IrTe2 (iridium ditelluride) (space group C2/m), (010) surface, 8.0 Å film; DFT (PBEsol); E_vac − EF 4.87 eV; vs expt.: IrTe2 (P-3m1): work function = 5.3 eV (single crystal, (001) face, 298 K, photoemission secondary-electron edge)
δ1-molybdenum mononitride, (11-20) surface, 5.7 Å film; DFT (PBEsol) (remark: doubtful: it includes the strain energy of another functional's geometry); surface energy γ 2.20 J/m²
HfSiO4 (hafnium(IV) silicate) (space group F-43m), (110) surface, 8.7 Å film; DFT (PBEsol); VBM depth below vacuum 5.91 eV
LiNa2N3O6 (space group Imm2); DFT (PBEsol); bulk modulus 30 GPa
Ir2NiSi6 (space group Immm); DFT (PBE); theoretical energy band gap 0.00 eV
Pd2KO3 (space group R-3m), substitutional strontium on the potassium site, 1 in 8; DFT (r2SCAN); a-axis lattice constant 6.149 Å; cell length c 18.13 Å; mean dopant–neighbour distance over the 6 closest atoms 2.567 Å; change in average atomic volume -0.647 %
delafossite AgLuO2; DFT (PBEsol); a-axis lattice constant 3.398 Å; cell length c 18.50 Å; vs expt.: a = 3.409, c = 18.588 Å (powder XRD)
Al2CO (space group Ima2), (010) surface, 7.8 Å film; DFT (PBE); average nearest-neighbour interatomic distance 1.873 Å; distance between the top and bottom atomic planes of the slab 6.588 Å; smallest interatomic separation 1.798 Å
TiHf2C3 (space group P-3m1), neutral carbon monovacancy (next to 6 Hf), 24-atom cell; DFT (PBE); density of states within about 0.4 eV of the Fermi energy 0.215 states/eV per atom
Zr5HfN6 (space group Pmmm); AM05; density of states within about 0.4 eV of the Fermi energy 0.302 states/eV per atom
Ru4Ge3C (space group R3), neutral ruthenium monovacancy (site 1 of 2), 32-atom cell; DFT (PBE) (remark: doubtful: the result may have an error that comes from the set-up or the analysis); mean radial displacement of the defect's first coordination shell (positive outward) 0.307 Å
MnZrSrBaO6 (space group Pmmm); DFT (PBE) (remark: not the ground state); density of states within about 0.4 eV of the Fermi energy 0.095 states/eV per atom; electron spin polarization in an energy window around EF 77.79 %; highest phonon frequency at q = 0 for the cell used in the calculation 735.5 cm⁻¹; max. atomic spin moment ms 2.422 μB
Bi2GaIn, (001) thin film, about 15 Å thick; DFT (r2SCAN); E_vac − EF 4.52 eV
Ba3Zn2As4 (space group C2/m), (010) surface, 6.8 Å film; DFT (PBE); theoretical energy band gap 0.00 eV
Pt2Se3S, 2D slab; DFT (PBEsol); highest phonon frequency at q = 0 for the cell used in the calculation 316.1 cm⁻¹
FeOCl (space group Pmmn); optB88-vdW (remark: not the ground state); volume 16.3 Å3/atom; vs expt.: volume = 16.47 Å³/atom (diffraction)
Ti2ZrN3 (space group Immm), (010) surface, 4.4 Å film; DFT (PBE) (remark: doubtful: it includes the strain energy of another functional's geometry); surface energy γ 1.23 J/m²
Nb2CN (space group P-6m2); DFT (PBE); density of states within about 0.4 eV of the Fermi energy 0.486 states/eV per atom
Sn2NaAs2 (space group R-3m), (11-20) surface, 6.1 Å film; DFT (PBE); average nearest-neighbour interatomic distance 2.738 Å; distance between the top and bottom atomic planes of the slab 4.223 Å; smallest interatomic separation 2.643 Å
Au2Sc3CsTe6 (space group C2/m), (110) surface, 8.0 Å film; PET-OMat-S (machine-learned potential); surface energy γ 0.24 J/m²
TiTaC2 (space group P4/mmm), (110) surface, 6.6 Å film; DFT (r2SCAN); density of states within about 0.2 eV of the Fermi energy 0.284 states/eV per atom
thenardite (disodium sulfate) (space group Fddd), (001) surface, 9.4 Å film; DFT (PBE); average nearest-neighbour interatomic distance 1.745 Å; distance between the top and bottom atomic planes of the slab 7.971 Å; smallest interatomic separation 1.497 Å
MoW (space group Cmmm), substitutional niobium on the molybdenum site, 12.5% Nb; DFT (PBEsol); a-axis lattice constant 3.149 Å; length of lattice vector b 4.450 Å; cell length c 4.452 Å; mean dopant–neighbour distance over the 8 closest atoms 2.738 Å; change in average atomic volume 0.680 %
NbWS2Se2 (space group P3m1), neutral antisite selenium on the sulfur sublattice (next to 3 Nb), 24-atom cell, from the pure elements; PET-MAD-S 1.6 (machine-learned potential) (remark: doubtful: it includes the strain energy of another functional's geometry); E_f 0.51 eV